Simulation summary

r2SCAN meta-GGA run on MgTe (#59) finished: calculated energy band gap = 3.0 eV [experiment: MgTe (phase not stated): band gap 3.49 eV]
HSE06 hybrid DFT run on Ga2Al2PAs3 (Cm) finished: calculated energy band gap = 1.8 eV
DFT-LDA run on Mn2B2Si (#65), biaxial ε_∥ = -0.8%, (001) plane finished: calculated energy band gap = 0.0 eV
HSE06 hybrid DFT run on Ti2Ta2CN3 (#6), with the lattice vectors of Ta2W2CN3 finished: calculated energy band gap = 0.0 eV
HSE06 hybrid DFT run on Ga3BN4 (#215) finished: calculated energy band gap = 3.9 eV
HISS run on VNiInBr6 (#149) (remark: not the ground state) finished: calculated energy band gap = 0.0 eV
AM05 run on ZnMg3Ge8 (#166) finished: calculated energy band gap = 0.0 eV
HSE06+D3 run on alpha-WCl6, 4 GPa finished: calculated energy band gap = 2.4 eV
rev-vdW-DF2 run on Rb2TlTaSe4 (I-42m) finished: calculated energy band gap = 2.1 eV
HSE06 hybrid DFT run on Ta2SrBa3Se9 (#164) finished: calculated energy band gap = 0.8 eV
HSE06 hybrid DFT run on CoTi5 (#123) finished: calculated energy band gap = 0.0 eV
B1WC run on Sc2InAlN4 (C2/m) finished: calculated energy band gap = 2.7 eV
PBEsol+SOC run on hexagonal diamond Sn (#194), ε_biax = -1.5% in the (0001) plane, all other strains zero finished: calculated energy band gap = 0.0 eV [experiment: unstrained Sn (Fd-3m): band gap 0 eV (at an unstated temperature)]
HSE06+D3 run on HgPSeS2 (#12) finished: calculated energy band gap = 1.4 eV
revM11 run on AlSc2YN4 (#166), 3 GPa finished: calculated energy band gap = 6.7 eV
WC run on In2ScYN4 (#10) finished: calculated energy band gap = 1.7 eV